Simulation summary

Q: What does HSEsol give for the (100) surface of Zn5Se4Te (space group I-4m2) (8.1 Å film)?
A: The calculated minimum direct band gap is 2.536 eV.

Q: What does PBE+D3(BJ) give for an atomically thin sheet of Sn4Se3S5 (space group Cm) (1 layer)?
A: The calculated minimum direct band gap is 1.031 eV.
When bulk SnS1.25Se0.75 (alloy, P-3m1) is measured, the optical gap is 1.71 eV (300 K, piezoreflectance).

Q: What does HSE06@PBE give for the (110) surface plane of Sr2HfSiO6 (space group Fm-3m) (10.9 Å film)?
A: The calculated minimum direct band gap is 2.903 eV.

Task: estimate the PBE0@PBE result for the (111) surface plane of diamond (C) (16.5 Å film, hydrogen-capped).
Answer: calculated minimum direct band gap 3.885 eV
In experiments on bulk C (diamond, Fd-3m), the smallest direct gap is 7.3 eV.

Task: estimate the vdW-DF-cx result for an atomically thin sheet of WMoS3Se (space group Cm) (2 layers).
Answer: calculated minimum direct band gap 1.287 eV

Task: estimate the optB88-vdW result for an atomically thin sheet of LaYO2I2 (space group Imma) (2 layers).
Answer: calculated minimum direct band gap 3.596 eV

Task: estimate the PBE0@PBE result for an atomically thin sheet of Zr3S4Se2 (space group C2/m) (1 layer).
Answer: calculated minimum direct band gap 2.518 eV

Q: What does PBE0@PBE give for GeSi5 (space group Imm2)?
A: The calculated minimum direct band gap is 2.277 eV.